Simulation summary

At the DFT-PBE level, baddeleyite TiO₂ shows a theoretical smallest direct gap of 2.217 eV. Measurements on TiO2 (anatase, I41/amd) find a smallest direct gap of 3.5 eV.

According to r2SCAN+D3(BJ), Na4SiGeO6 (space group Cm) has a theoretical smallest direct gap of 4.064 eV.

According to HSE06@PBE, c-BN (at 1.5 GPa) has a theoretical smallest direct gap of 10.57 eV. In the lab, BN (hexagonal (layered), P63/mmc) shows a smallest direct gap of 6.42 eV (film, 300 K, photocurrent excitation spectroscopy).

At the HSE06@PBE level, Mg2ZnO3 (space group P-3m1) (-2.4% biaxial strain in the (0001) plane) shows a theoretical smallest direct gap of 5.273 eV.

At the r2SCAN0 level, Sc2InGaO6 (space group P-3m1) (-2% biaxial strain in the (0001) plane) shows a theoretical smallest direct gap of 5.239 eV.

At the vdW-DF2 level, hexagonal Li3P (space group P63/mmc) shows a theoretical smallest direct gap of 2.376 eV.

At the PBE+D3 level, LuGaAl₂O₆ (space group R3, rhombohedral) (ε_biax = +2.4% in the (101̄0) plane) shows a theoretical smallest direct gap of 3.304 eV.

At the hybrid DFT (HSE06) level, YSc₂InN₄ (space group Pmm2, orthorhombic) (ε_biax = +1% in the (001) plane) shows a theoretical smallest direct gap of 1.829 eV.

At the r2SCAN+rVV10 level, Hf₂SnGeO₈ (space group Immm, orthorhombic) (ε_biax = -0.8% in the (001) plane) shows a theoretical smallest direct gap of 2.838 eV.

According to DFT-PBE, MgZnAl₄O₈ (space group F4̄3m, cubic) has a theoretical smallest direct gap of 4.309 eV.

According to DFT-PBE, Ag₅Ti₂F₁₃ (space group C2/m, monoclinic) (ε_biax = +1% in the (001) plane) has a theoretical smallest direct gap of 2.053 eV.

At the HSE06@PBE level, In₂GaAl₂P₅ (space group Cm, monoclinic) (ε_biax = -2% in the (010) plane) shows a theoretical smallest direct gap of 2.378 eV.

At the GW (G0W0 from PBE) level, ordered W₀.₅Mo₀.₅O₂ (space group P6̄m2, hexagonal) shows a theoretical smallest direct gap of 2.006 eV.

According to hybrid DFT (HSE06), chalcopyrite CuAlTe₂ (-2.4% axial strain in the [110] direction) has a theoretical smallest direct gap of 1.920 eV. In the lab, unstrained CuAlTe2 (I-42d) shows a band gap of 2.06 eV (approximate).

According to PBE+D3(BJ), CdSiO3 (space group C2/m) (on the lattice of HgSiO3) has a theoretical smallest direct gap of 1.882 eV. In the lab, unstrained CdSiO3 (P21/c) shows a band gap of 5.1 eV (powder, 10 K, synchrotron UV-VUV luminescence excitation edge).

According to HSE06@PBE, PbGe3S2Se2 (space group Imm2) has a theoretical smallest direct gap of 0.599 eV.

At the DFT (LDA) level, PbBi₄Te₇ (space group P3̄m1, trigonal) shows a theoretical smallest direct gap of 0.303 eV. As measured, it has a band gap of 0.2 eV.

According to GW (G0W0 from PBE), InScN2 (space group P3m1) has a theoretical smallest direct gap of 2.121 eV.

According to DFT-PBEsol, K₂TeCl₃Br₃ (space group R3m, rhombohedral) has a theoretical smallest direct gap of 2.373 eV.

According to DFT-PBEsol, K₂Te (space group Fm3̄m, cubic) (shear strain of +1.8% between the [001] and [110] directions) has a theoretical smallest direct gap of 1.869 eV.

At the HSEsol level, RuSi (space group P2₁3, cubic) (cell parameters taken from FeSi) (remark: doubtful: the step to a band edge, which was taken from another method's bands, may not hold here) shows a theoretical smallest direct gap of 0.901 eV. In the lab, unstrained RuSi (P213) shows a band gap of 0.26 eV (electrical transport).

At the B3LYP level, MgBi2TiO6 (space group R-3) (-1.5% biaxial strain in the (0001) plane) shows a theoretical smallest direct gap of 4.099 eV.

At the HSE06@PBE level, rutile GeO₂ (space group P4₂/mnm, tetragonal) shows a theoretical smallest direct gap of 2.926 eV. Experimentally, GeO2 (P42/mnm) has a band gap of 4.68 eV (rutile).

At the DFT (LDA) level, ordered GaAs₀.₂₅P₀.₇₅ (space group P4̄3m, cubic) shows a theoretical smallest direct gap of 1.177 eV.

According to DFT (LDA), Cs₂SnI₆ (space group Fm3̄m, cubic) (remark: doubtful: the gap is so narrow that the bands may be crossed or inverted) has a theoretical smallest direct gap of 0.030 eV.

At the HSE06@PBE level, CdAlGaS4 (space group P2) shows a theoretical smallest direct gap of 3.414 eV.

At the WC level, matlockite-type BaFCl (ε_biax = +1.6% in the (001) plane) shows a theoretical smallest direct gap of 5.396 eV.

According to DFT-PBE, a free-standing 2D crystal of SnBiSbS₄ has a theoretical smallest direct gap of 0.966 eV.

According to HSEsol, Ge₂SbBiTe₅ (space group P3m1, trigonal) has a theoretical smallest direct gap of 0.678 eV.

At the GW (G0W0 from PBE) level, rutile MgF₂ (-4.5% axial strain along [100] at fixed cross-section) shows a theoretical smallest direct gap of 11.72 eV. In experiments on unstrained MgF2 (P42/mnm), the band gap is 12.0 eV.

At the DFT-PBEsol level, Bi₂TeO₆ (space group R3̄, rhombohedral) shows a theoretical smallest direct gap of 2.703 eV.

According to DFT (LDA), Zn3S2Te (space group P3m1) has a theoretical smallest direct gap of 0.348 eV.